DFT results

Q: What does rev-vdW-DF2 give for L12 ZrRh$_3$?
A: The single-crystal elastic constant C33 is 336 GPa, the single-crystal elastic constant C44 is 150 GPa and the single-crystal elastic constant C66 is 150 GPa.

Q: What does PBE give for brucite (Mg(OH)$_2$)?
A: The enthalpy of formation is -1.72 eV/atom.
As measured, it has a formation enthalpy of -924.7 kJ/mol (trigonal, 298 K).

Q: What does HSE06 give for cubic BaIrO$_3$ in #221?
A: The spin moment per Ir atom is 0.46 Bohr magnetons.

Q: What does r2SCANh give for enargite-type Cu$_3$PS$_4$?
A: The calculated direct band gap is 2.27 eV.

Q: What does r2SCAN+D3 give for zinc-blende GaP in #216?
A: The compressional wave velocity v$_p$ is 6.35 km/s, the transverse sound velocity v$_t$ is 3.74 km/s and the θ$_D$ is 452 K.
Measurements on it find a longitudinal speed of sound of 6.32 km/s (298 K), a transverse speed of sound of 3.75 km/s and a Debye temperature of 456 K (zincblende).

Q: What does RPBE give for δ-Y$_2$S$_3$?
A: The cell parameter a is 10.298 Å, the b-axis length is 4.083 Å, the unit-cell parameter c is 17.867 Å and the lattice parameter β is 98.59 deg.

Task: estimate the r2SCAN0 result for cubic MnGa$_4$ in #229 (remark: in its own antiferromagnetic order).
Answer: net spin moment 0.00 μ_B/atom

Task: estimate the vdW-DF3-opt2 result for cubic LaB$_6$ in #221.
Answer: B$_0$ 179 GPa
When it is measured, the bulk modulus is 173 GPa (CaB6 type).

Q: What does rVV10 give for rock-salt CsF in #225?
A: The volume is 26.9 Å³/atom.
In the lab, it shows a volume of 27.11 Å³/atom (diffraction).

Task: estimate the HSE06 result for Cu2CoSnS4 in I-42m.
Answer: calculated bandgap energy 1.70 eV

Q: What does rev-vdW-DF2 give for monoclinic MoO$_2$ in #14?
A: The volume is 11.0 Å³/atom.
In the lab, it shows a volume of 10.96 Å³/atom (diffraction).

Q: What does PBE+D3 give for orthorhombic Fe$_4$O$_5$ in #63 (remark: D3 may have made this false)?
A: The enthalpy of formation is -1.12 eV/atom.